Q: What does HSE06 give for C₆Cs₃N₆NaRe₆S₈ [No. 53]?
A: The calculated band-gap energy is 2.95 eV.

Task: estimate the HSE06 result for C9H13N5O3 [P-1].
Answer: calculated band-gap energy 4.19 eV

Q: What does HSE06 give for Fr2VI5 [Fmm2]?
A: The calculated band-gap energy is 1.98 eV.

Task: estimate the HSE06 result for C₂H₄LiN₅O₆ [No. 15].
Answer: calculated band-gap energy 4.08 eV

Q: What does HSE06 give for Cu₂HfK₂S₄ [No. 12]?
A: The calculated band-gap energy is 0.96 eV.

Task: estimate the r2SCAN result for LaCu4In [F-43m].
Answer: calculated band-gap energy 0.13 eV

Task: estimate the r2SCAN result for CuIn2PS2 [I-4m2].
Answer: calculated band-gap energy 0.22 eV

Q: What does HSE06 give for Ce₃S₈Tl₄Y [No. 166]?
A: The calculated band-gap energy is 2.37 eV.

Q: What does HSE06 give for F₄RbV [No. 15]?
A: The calculated band-gap energy is 3.51 eV.

Task: estimate the HSE06 result for AgCl₆MoRb [No. 149].
Answer: calculated band-gap energy 1.14 eV

Q: What does HSE06 give for L12 NiPt₃ [No. 221]?
A: The calculated band-gap energy is 0.00 eV.

Q: What does HSE06 give for As₂NpO₈Rb [No. 148]?
A: The calculated band-gap energy is 3.27 eV.

Task: estimate the HSE06 result for CrPtRh₆ [No. 123].
Answer: calculated band-gap energy 0.00 eV

Q: What does HSE06 give for β-O₈U₃?
A: The calculated band-gap energy is 2.97 eV.
As measured, O8U3 (Amm2) has a band gap of 1.89 eV (film, UV-vis spectroscopy).

Q: What does r2SCAN give for GaMg₂O₆Sb [No. 146]?
A: The calculated band-gap energy is 3.44 eV.

Task: estimate the HSE06 result for MgP₂ [No. 64].
Answer: calculated band-gap energy 1.30 eV